Calculated properties

At the PBEsol level, Fe3O4 (space group F-43m) shows an average DOS within approximately ±0.4 eV of the Fermi level of 0.774 states/eV per atom, a spin polarization ratio near the Fermi energy of -31.57 % and a maximum spin magnetic moment on a single atom of 3.411 Bohr magnetons. Experimentally, Fe3O4 (Fd-3m) has an ordered moment of 3.82 μB (for Fe, A site, polarized neutron diffraction).
At the vdW-DF2 level, a Hf-for-Zr substitution in ZrV2 (space group I4_1/amd) (under -1.2% of biaxial strain in the (001) plane, 12.5% Hf) shows an average DOS within approximately ±0.4 eV of the Fermi level of 1.844 states/eV per atom.
At the revTPSS level, the neutral Ge self-interstitial in SnGe3 (space group P3m1) (36-atom cell) shows an average DOS within approximately ±0.4 eV of the Fermi level of 0.169 states/eV per atom.
At the r2SCAN level, a neutral Ir-on-P antisite in BaIr2P2 (space group I4/mmm) (25-atom cell) shows an average DOS within approximately ±0.4 eV of the Fermi level of 0.301 states/eV per atom.
At the PBEsol level, WMo3N4 (space group P-6m2) shows an average DOS within approximately ±0.4 eV of the Fermi level of 0.385 states/eV per atom.
According to PBE, B substituting for C (site 5 of 5) in TaSi4C5 (space group R3m) (20% B) has an average DOS within approximately ±0.4 eV of the Fermi level of 0.277 states/eV per atom.
According to PBE, a neutral Ge-on-Sn antisite in Li2CdSnGe2 (space group R3m) (24-atom cell) has an average DOS within approximately ±0.4 eV of the Fermi level of 0.201 states/eV per atom.
According to PBE, neutral Sb on the As site (site 5 of 7) in SbAs7 (space group Pm) (64-atom cell) (remark: doubtful) has an average DOS within approximately ±0.4 eV of the Fermi level of 0.142 states/eV per atom.
At the PBE level, β-SrSi2 (space group I41/amd) shows an average DOS within approximately ±0.4 eV of the Fermi level of 0.306 states/eV per atom.
According to WC, nickel (space group Fm-3m) has an average DOS within approximately ±0.4 eV of the Fermi level of 1.523 states/eV per atom, a spin polarization ratio near the Fermi energy of -64.02 % and a maximum spin magnetic moment on a single atom of 0.646 Bohr magnetons. In experiments on it, the ordered moment is 0.62 μB (for Ni, neutron scattering).
At the SCAN level, HfScW2Mo2 (space group Imm2) shows an average DOS within approximately ±0.4 eV of the Fermi level of 0.761 states/eV per atom.
At the revPBE level, FeCo (space group Pm-3m) (remark: doubtful) shows an average DOS within approximately ±0.4 eV of the Fermi level of 0.761 states/eV per atom and a spin polarization ratio near the Fermi energy of -60.61 %.
According to PBE, an O-for-N substitution (site 6 of 6) in Hf2TiNb3N6 (space group P3m1) (4.17% O) has an average DOS within approximately ±0.4 eV of the Fermi level of 0.330 states/eV per atom.
At the PBEsol level, a neutral vacancy on the vanadium sublattice (next to 4 C and 2 N) in V4C3N (space group Pm-3m) (32-atom cell) shows an average DOS within approximately ±0.4 eV of the Fermi level of 0.491 states/eV per atom.
According to PBE, a neutral vacancy on the C sublattice (site 2 of 3) in SnSi4C3Ge2 (space group P3m1) (30-atom cell) has an average DOS within approximately ±0.4 eV of the Fermi level of 0.208 states/eV per atom.
According to r2SCAN, a neutral vacancy on the Y sublattice in C15 YIr2 (24-atom cell) has an average DOS within approximately ±0.4 eV of the Fermi level of 0.736 states/eV per atom.
According to r2SCAN, Co substituting for Fe in TiFe (space group Pm-3m) (25% Co) has an average DOS within approximately ±0.4 eV of the Fermi level of 0.527 states/eV per atom, a spin polarization ratio near the Fermi energy of 29.13 %, a net spin magnetisation per cell of 1.133 Bohr magnetons and a maximum spin magnetic moment on a single atom of 1.198 Bohr magnetons.
At the LDA level, a Zr-for-Sr substitution in CaCu5-type SrCu5 (16.7% Zr) shows an average DOS within approximately ±0.4 eV of the Fermi level of 0.465 states/eV per atom.
According to revPBE, ZrTaCN (space group R3m) (under +4.5% of biaxial strain in the (0001) plane) has an average DOS within approximately ±0.4 eV of the Fermi level of 0.336 states/eV per atom.
At the PBEsol level, Sn3Si4 (space group R3m) (remark: doubtful) shows an average DOS within approximately ±0.4 eV of the Fermi level of 0.176 states/eV per atom.
At the PBEsol level, a Mo-for-Ta substitution in Ta4BC (space group P4/mcc) (1 in 16) (remark: doubtful: the cells may differ in a second way, such as a distortion that only some of them made, so their differences needn't come from the stated change) shows an average DOS within approximately ±0.4 eV of the Fermi level of 0.431 states/eV per atom.
According to r2SCAN, NaSn2As2 (space group R-3m) has an average DOS within approximately ±0.4 eV of the Fermi level of 0.258 states/eV per atom.
At the PBE+D3(BJ) level, an As-for-Ge substitution (site 5 of 5) in SnGe4 (space group Imm2) (6.25% As) shows an average DOS within approximately ±0.4 eV of the Fermi level of 0.149 states/eV per atom.
According to r2SCAN, Pt5Ga3 (space group Cmmm) has an average DOS within approximately ±0.4 eV of the Fermi level of 0.292 states/eV per atom.